DFT results

Q: What does LDA give for the (010) face of orthorhombic GeSc2SeTe3 (space group Imm2, no. 44) (8.7 Å thick layer)?
A: The VBM depth below vacuum is 4.7 eV.

Q: What does r²SCAN give for a neutral germanium monovacancy (site 5 of 5) in trigonal SnGe5 (space group P3m1, no. 156) (24-atom supercell)?
A: The mean outward displacement of first-shell atoms from the defect site is -0.271 Å and the largest host-atom relaxation distance is 0.294 Å.

Q: What does GGA-PBEsol give for orthorhombic ordered Al0.875Ga0.125P0.25As0.75 (space group Imm2, no. 44)?
A: The average volume per atom is 22 Å³ per atom.

Task: estimate the GGA-PBE result for the (110) surface of SiO2 (space group I-4) (18.8 Å film).
Answer: VBM depth below vacuum 8.1 eV
In the lab, SiO2 (amorphous) shows an ionisation energy of 9.4 eV.

Task: estimate the GGA-PBE result for the (11-20) surface of wurtzite CdS (space group P63mc) (4.2 Å film).
Answer: mean nearest-neighbor separation 2.482 Å, extent of the slab's atomic coordinates along the surface normal 2.422 Å and minimum nearest-neighbour distance 2.482 Å

Q: What does GGA-PBEsol give for a neutral Li vacancy in LiNO3 (space group R-3c) (40-atom cell)?
A: The net spin magnetic moment per cell is 0.999 μB and the max. atomic spin moment m_s is 0.052 μB.

Q: What does GGA-PBE give for rhombohedral ordered Cs2Na0.5Li0.5GaCl6 (space group R3m, no. 160)?
A: The formation energy is -1.9 eV/atom.

Q: What does GGA-PBEsol give for the (001) face of monoclinic CoCrSi2 (space group P21, no. 4) (13.6 Å thick layer)?
A: The mean nearest-neighbor separation is 2.299 Å, the extent of the slab's atomic coordinates along the surface normal is 12.38 Å and the minimum nearest-neighbour distance is 2.238 Å.

Q: What does rSCAN give for phosphorus replacing silicon (site 1 of 15) in trigonal ordered Ge0.0625Si0.9375 (space group P3m1, no. 156) (1 out of 45) (remark: doubtful)?
A: The net spin magnetic moment per cell is 0.225 μB and the max. atomic spin moment m_s is 0.014 μB.

Q: What does GGA-PBE give for hexagonal ZrRuSi (space group P-62m, no. 189)?
A: The unit-cell parameter a is 6.709 Å, the c lattice constant is 3.702 Å, the density is 7.608 g/cm3, the mean nearest-neighbor separation is 2.587 Å and the average distance between Ru and its 12 nearest neighbours is 2.823 Å.
As measured, it has a = 6.684, c = 3.672 Å.

Q: What does GFN1-xTB (tight binding) give for tetragonal ordered Ge0.1Si0.9 (space group I-4m2, no. 119)?
A: The compression modulus is 83 GPa.

Q: What does GGA-PBEsol give for the (0001) face of rhombohedral Li3Ga2 (space group R-3m, no. 166) (13.8 Å thick layer) (remark: doubtful)?
A: The mean nearest-neighbor separation is 2.602 Å.

Q: What does r²SCAN give for the (0001) face of hexagonal Na3P (13.2 Å thick layer)?
A: The VBM depth below vacuum is 2.7 eV.

Task: estimate the GGA-PBE result for trigonal B2NP (space group P3m1, no. 156).
Answer: compression modulus 214 GPa

Task: estimate the r²SCAN result for the (001) surface of rock-salt LiBr (space group Fm-3m) (16.5 Å film).
Answer: mean nearest-neighbor separation 2.676 Å, extent of the slab's atomic coordinates along the surface normal 13.83 Å and minimum nearest-neighbour distance 2.594 Å

Q: What does LDA give for mercury replacing gallium in hexagonal ordered In0.5Ga0.5Se (space group P63mc, no. 186) ((0001)-oriented, in-plane biaxial strain of -1.5%, 1 of 8 sites doped) (remark: doubtful)?
A: The computed largest energy gap near the Fermi level is 0.451 eV.

Q: What does GGA-PBE give for monoclinic Fe2CoNi2 (space group Cm, no. 8) (remark: doubtful: the average over energy may be far from the value at the Fermi level itself, and can even change the other way)?
A: The average DOS within approximately ±0.4 eV of the Fermi level is 1.034 states/eV per atom.

Task: estimate the r²SCAN result for germanium replacing silicon (next to 6 Co and 3 Pd) in hexagonal CoPdSi (space group P-62m, no. 189) (1 out of 9).
Answer: average DOS within approximately ±0.4 eV of the Fermi level 0.509 states/eV per atom, spin polarization near the Fermi level -56.55 % and max. atomic spin moment m_s 1.151 μB

Task: estimate the r²SCAN result for tetragonal AgTe2Se (space group I4/mmm, no. 139).
Answer: density 7.088 g/cm3, mean nearest-neighbor separation 2.905 Å, unit-cell parameter a 5.809 Å, c lattice constant 6.137 Å, average distance between Te and its 6 nearest neighbours 2.959 Å and average distance between Se and its 6 nearest neighbours 2.959 Å

Q: What does PW91 give for rutile-type VF2?
A: The magnetic moment per atom is 1.0 Bohr magnetons per atom.

Task: estimate the LDA result for germanium at a substitutional site in a sheet of As (1 out of 32) (remark: doubtful).
Answer: WF 4.5 eV

Task: estimate the GGA-PBE result for a thin (010)-oriented layer of ordered PtGe0.5Si0.5 (film thickness ~12 Å, plane indexed on the ordered lattice).
Answer: average DOS within approximately ±0.2 eV of the Fermi level 0.448 states/eV per atom

Task: estimate the GFN1-xTB (tight binding) result for bismuth replacing sulfur (site 7 of 7) in trigonal ordered WS1.75Se0.25 (space group P3m1, no. 156) (1 out of 21) (remark: doubtful: it relaxed to a cell whose proportions differ from the given one's by over 8%).
Answer: computed largest energy gap near the Fermi level 0.739 eV and computed HOMO-LUMO gap 0.000 eV

Q: What does GGA-PBEsol give for rhombohedral ordered CdS0.5Se0.5 (space group R-3m, no. 166)?
A: The unit-cell parameter a is 3.902 Å and the c lattice constant is 19.16 Å.

Q: What does GGA-PBE give for rhombohedral YInN2 (space group R-3m, no. 166)?
A: The average volume per atom is 14 Å³ per atom.

Task: estimate the HSE06@PBE result for monoclinic ordered MoSe1.25S0.75 (space group Cm, no. 8).
Answer: computed energy band gap 1.3 eV

Task: estimate the r²SCAN+rVV10 result for SnGe4STe4 (space group Cm) (remark: doubtful: the k-points may have missed a band edge, or a crossing of bands).
Answer: computed largest energy gap near the Fermi level 0.693 eV and computed HOMO-LUMO gap 0.693 eV

Task: estimate the mBJ result for rhombohedral AlInO3 (space group R3c, no. 161).
Answer: electron effective mass 0.37 m₀

Q: What does PET-OMat-S (machine-learned potential) give for a neutral antimony-on-aluminum antisite defect (site 2 of 4) in monoclinic Al6As3SbP2 (space group Cm, no. 8) (36-atom supercell, referenced to the pure elements)?
A: The defect formation energy is 2.3 eV.

Task: estimate the LDA result for the (11-20) face of hexagonal TaN (space group P-6m2, no. 187) (5.8 Å thick layer).
Answer: average DOS within approximately ±0.2 eV of the Fermi level 0.574 states/eV per atom

Task: estimate the r²SCAN+rVV10 result for tetragonal LaSiGeNbO8 (space group I-4m2, no. 119).
Answer: average volume per atom 12 Å³ per atom

Task: estimate the PET-OMAD-S+D3(BJ) (machine-learned potential) result for a sheet of In2GaSe2S (space group Cm) (2 layers).
Answer: cleavage energy E_cl 0.5 J/m^2